{"formula": "rhombohedral InS", "sg": "R-3m, rhombohedral", "xc": "HSE06 hybrid DFT", "calculated minimum vertical gap between the valence and conduction bands [eV]": 1.38, "experiment": "InS (orthorhombic, Pnnm): smallest direct gap 2.58 eV (single crystal, 10 K, optical absorption)"}
{"formula": "hexagonal HfTl2Si3O9", "sg": "P63/m, hexagonal", "xc": "HSE06 hybrid DFT", "calculated minimum vertical gap between the valence and conduction bands [eV]": 4.55, "calculated band gap in the presence of spin-orbit coupling [eV]": 4.36}
{"formula": "monoclinic NbBiO4", "sg": "P2/c, monoclinic", "xc": "HSE06 hybrid DFT", "calculated minimum vertical gap between the valence and conduction bands [eV]": 3.32, "calculated band gap in the presence of spin-orbit coupling [eV]": 3.09, "experiment": "NbBiO4 (P-1): band gap 3.36 eV (powder, diffuse reflectance); NbBiO4 (phase not stated): band gap 2.6 eV"}
{"formula": "Bi2NiMnO6", "sg": "C2/c", "xc": "r2SCAN+U", "calculated minimum vertical gap between the valence and conduction bands [eV]": 1.40, "calculated band gap in the presence of spin-orbit coupling [eV]": 1.27}
{"formula": "orthorhombic HfPb2O4", "sg": "Pbam, orthorhombic", "xc": "B3LYP", "calculated minimum vertical gap between the valence and conduction bands [eV]": 3.32, "calculated band gap in the presence of spin-orbit coupling [eV]": 3.21, "density ρ [g/cm3]": 8.61, "E_hull (compound itself excluded from the hull) [meV/atom]": 92}
{"formula": "triclinic V2OF9", "sg": "P-1, triclinic", "xc": "r2SCAN+U+rVV10", "calculated minimum vertical gap between the valence and conduction bands [eV]": 1.61}
{"formula": "trigonal AlSiCN", "sg": "P3m1, trigonal", "xc": "r2SCAN meta-GGA", "calculated minimum vertical gap between the valence and conduction bands [eV]": 4.82}
{"formula": "MgFe2As2", "sg": "P42/nmc", "xc": "r2SCAN meta-GGA", "calculated minimum vertical gap between the valence and conduction bands [eV]": 0.51}
{"formula": "tetragonal ordered Mg0.5Zn0.5S", "sg": "P-4m2, tetragonal", "xc": "HSE06 hybrid DFT", "calculated minimum vertical gap between the valence and conduction bands [eV]": 3.81}
{"formula": "monoclinic CaB2O4", "sg": "P21, monoclinic", "xc": "HSE06 hybrid DFT", "calculated minimum vertical gap between the valence and conduction bands [eV]": 8.45}
{"formula": "tetragonal BeLa2B2O7", "sg": "P-421m, tetragonal", "xc": "HSE06 hybrid DFT", "calculated minimum vertical gap between the valence and conduction bands [eV]": 6.65, "calculated band gap in the presence of spin-orbit coupling [eV]": 6.55, "density ρ [g/cm3]": 5.36, "E_hull (compound itself excluded from the hull) [meV/atom]": 88}
{"formula": "rhombohedral As2O3", "sg": "R3c, rhombohedral", "xc": "r2SCAN meta-GGA", "calculated minimum vertical gap between the valence and conduction bands [eV]": 3.87, "experiment": "As2O3 (monoclinic, P21/c): band gap 4.0 eV"}